Computed values

TiNBr in Pca2_1
functional: r²SCAN+rVV10
average volume per atom: 23 Å³/atom
measured: TiNBr (Pmmn): volume 18.26 Å³/atom (diffraction)

LuNi3Zn2 in P6/mmm
functional: r²SCAN
ΔHf: -0.4 eV per atom

Mg3Co2Fe2O8 in C2/m
functional: r²SCAN+U
total magnetic moment per atom: 0.0 Bohr magnetons per atom

PaBeGe in P6_3/mmc
functional: GGA-PBEsol
average volume per atom: 17 Å³/atom

UVN2 in Pnma
functional: GGA-PBE
calculated density: 11.47 g cm⁻³
energy above the convex hull of competing phases: -71 meV per atom
cohesive energy per atom: 6.85 eV per atom
DOS at EF: 0.70 per eV per atom

GaPN2 in I-42d
functional: r²SCAN
ΔHf: -0.1 eV per atom

TlGeTe3 in R-3
functional: HSE06
calculated minimum direct band gap: 0.29 eV

Mn2VO5 in C2/c
functional: r²SCAN+U
calculated density: 4.06 g cm⁻³
energy above the convex hull of competing phases: 33 meV per atom

MnVO4 in Pc
functional: r²SCAN+U
calculated density: 4.66 g cm⁻³

UTa2C3 in P-3m1
functional: r²SCAN
average volume per atom: 12 Å³/atom

KLi2Bi in P6_3/mmc
functional: HSE06
calculated electronic band gap: 0.6 eV

KLiF2 in I-42d
functional: HSE06
calculated minimum direct band gap: 8.88 eV

Cs6AuSbPo in P-6
functional: r²SCAN+rVV10
calculated density: 4.77 g cm⁻³
cohesive energy per atom: 2.21 eV per atom

HoLuPt in P-62m
functional: GGA-PBE
calculated density: 12.27 g cm⁻³
energy above the convex hull of competing phases: 43 meV per atom
DOS at EF: 1.03 per eV per atom

TaWS4 in Pmma
functional: r²SCAN+rVV10
calculated density: 7.24 g cm⁻³
energy above the convex hull of competing phases: 13 meV per atom
cohesive energy per atom: 5.89 eV per atom
DOS at EF: 0.35 per eV per atom

LiU2O6 in R3
functional: r²SCAN+U
remark: the magnetic order is undecided
site magnetic moment (max.): 0.90 μB
μ_0M_s: 0.09 T
energy gain of the FM state over the most stable alternative spin configuration: -0.1 meV per magnetic atom